Computed values

Q: What does PBE+D3(BJ) give for a neutral Al antisite on the Ga site (AlGa) in GaAlO$_3$ [R3c, No. 161] (40-atom simulation cell)?
A: The computed widest gap near the Fermi level is 4.090 eV and the computed gap between filled and empty levels is 4.090 eV.
Experimentally, GaAlO3 (alloy, R-3c) has a band gap of 6.45 eV (film, XPS energy-loss onset).

Task: estimate the PET-OMat-S (machine-learned potential) result for ScNbRu$_2$Si$_2$ [Pmn2$_1$, No. 31].
Answer: shear modulus (Hill average) 75.98 GPa, Young's modulus (Hill average) 200.7 GPa, highest zone-centre vibration of the computed cell 405.8 cm⁻¹, Poisson's ratio (Hill average) 0.320, longitudinal speed of sound in a polycrystal 6.379 km/s and transverse speed of sound in a polycrystal 3.279 km/s